Computed values

GGA-PBEsol gives MgCu2-type CaAl2 (+2% biaxial strain in the (001) plane) a density of states within about 0.2 eV of the Fermi level of 0.461 states/eV per atom, an energy relative to the unstrained cell of 6.845 meV/atom and a mean in-plane stress, positive in tension of 2.506 GPa.
r²SCAN gives DyPtBi in F-43m a net magnetic moment of 1.63 μB per atom.
PBE+D3(BJ) predicts that ordered ZrSe0.5Te1.5 in P3m1, #156 has a density of states within about 0.2 eV of the Fermi level of 0.305 states/eV per atom.
GGA-PBEsol gives delta-zinc chloride (-0.8% uniaxial strain along [010]) a volume of 25.2 Å³ per atom. Experimentally, unstrained ZnCl2 (P21/c) has a volume of 25.33 Å³/atom (diffraction).